crystal; space group; case; method; remark; result; expt.
orthorhombic MnTe₂ (manganese ditelluride); Cmcm, No. 63; neutral tellurium on the manganese site, in the manganese-rich limit, using a cell of 24 atoms; PET-OMat-S (machine-learned potential); doubtful: it includes the strain energy of another functional's geometry; energy of formation 1.8 eV; -
Ge5Si11; Cm; Pb substituting for Si (site 11 of 11), 1 in 22; SevenNet-0 (machine-learned potential); -; energy of substitution 1.6 eV; -
Pt2B; Pnnm; (010) surface, 13.9 Å film; vdW-DF3-opt1; doubtful: it includes the strain energy of another functional's geometry; surface energy σ 2.3 J m-2; -
trigonal IrRu; P3̄m1, No. 164; (101̄0) surface, 9.4 Å thick film; r2SCAN; -; surface energy σ 3.0 J m-2; -
triclinic In₇As₆Sb; P1, No. 1; neutral arsenic vacancy (site 3 of 6), 28 atoms per supercell, pure elements as reference; r2SCAN; -; energy of formation 2.7 eV; -
hexagonal Sn₄Ir₆La; P6̄m2, No. 187; neutral interstitial argon, 33 atoms per supercell, pure elements as reference; PET-OMAD-S (machine-learned potential); -; energy of formation 6.0 eV; -
hexagonal LaPtBi (lanthanum platinum bismuthide); P6₃mc, No. 186; (112̄0) surface, 7.1 Å thick film; r2SCAN; -; surface energy σ 1.0 J m-2; -
MgC2; P42/mnm; Au substituting for Mg, 1 in 16; r2SCAN+rVV10; -; "total magnetization of the cell 1 μ_B; highest spin moment of any atom 0.367 μ_B"; -
monoclinic GaIn₂Sb₃; P2₁, No. 4; -; r2SCANh; -; "calculated widest band gap in the vicinity of the Fermi level 0.478 eV; calculated HOMO-LUMO energy gap ΔE_HL 0.478 eV"; -
Ge6SSe3Te2; P1; As substituting for Te (site 2 of 2), 1 in 8; PBEsol; -; "unit-cell parameter a 4.060 Å; lattice parameter b 7.882 Å; c lattice constant 8.871 Å; average distance from the dopant site to its 6 nearest neighbors 2.730 Å; relative change in volume per atom -1.447 %"; -
monoclinic Ga₆AsSb₅; C2, No. 5; neutral interstitial fluorine, 36 atoms per supercell, pure elements as reference; LDA; doubtful: it includes the strain energy of another functional's geometry; energy of formation -2.3 eV; -
FeSi-type RuSi; P213; Ir substituting for Ru, 1 in 16; TPSS; -; "calculated widest band gap in the vicinity of the Fermi level 0.206 eV; calculated HOMO-LUMO energy gap ΔE_HL 0.000 eV"; undoped RuSi (P213): band gap 0.26 eV (electrical transport)
tetragonal ZnPd₄Ti₄; I4/mmm, No. 139; neutral titanium vacancy, 27 atoms per supercell, pure elements as reference; r2SCAN; -; energy of formation 1.9 eV; -
orthorhombic Ta₆Te₃S; Amm2, No. 38; -; r2SCAN+D3(BJ); -; "density of electronic states g(E) within roughly 0.4 eV on either side of the Fermi level 0.561 states/eV per atom; alloy formation enthalpy from the I4/mmm parent compounds Ta₃Te₂ and Ta₃S₂ 11.43 meV per atom"; -
Ga3AlAs2Sb2; C2; -; LDA; -; "calculated widest band gap in the vicinity of the Fermi level 0.339 eV; calculated HOMO-LUMO energy gap ΔE_HL 0.339 eV"; -
hexagonal TaTi₂; P6/mmm, No. 191; (101̄1) surface, 11.3 Å thick film; HSE06; doubtful: a label or description may not fit the structure that was computed; work function φ 4.5 eV; -
cubic RuScBa₂O₆; Fm3̄m, No. 225; -; r2SCAN+D3(BJ); not the ground state; highest spin moment of any atom 1.736 μ_B; ordered moment 2.04 μB (for Ru, 3 K, neutron powder diffraction)
orthorhombic AgCs₂Cl; Cmcm, No. 63; -; PBEsol; -; "G_VRH 5.40 GPa; Hill Young's modulus E_H 13.75 GPa; ν_VRH 0.273; longitudinal wave speed c_L in a polycrystal 2.078 km s⁻¹; shear sound speed (polycrystalline) 1.161 km s⁻¹; Debye characteristic temperature from elastic data 110.3 K"; -
tetragonal Au₅Ta; P4/mmm, No. 123; neutral gold vacancy (site 2 of 3), in the gold-rich limit, using a cell of 24 atoms; r2SCAN+SOC; doubtful: it includes the strain energy of another functional's geometry; energy of formation 0.7 eV; -
monoclinic Sn₂Hf₂S₅Se₃; Pm, No. 6; -; r2SCAN; doubtful: it includes the strain energy of another functional's geometry; formation enthalpy -1.1 eV/atom; -
tetragonal SnNb₈; I4/mmm, No. 139; -; PBEsol; -; formation enthalpy -0.1 eV/atom; -
tetragonal Ga₃In₂As₄Sb; I4̄m2, No. 119; (100) surface, 4.2 Å thick film; r2SCAN; -; calculated E_g^dir 0.856 eV; -
tetragonal Al₂ZrSi; I4/mmm, No. 139; (100) surface, 7.7 Å thick film; MS-PBEl; -; density of electronic states g(E) within roughly 0.2 eV on either side of the Fermi level 0.408 states/eV per atom; -
monoclinic RuPS; P2₁/c, No. 14; (001) surface, 10.8 Å thick film; MVS; -; EA 5.0 eV; -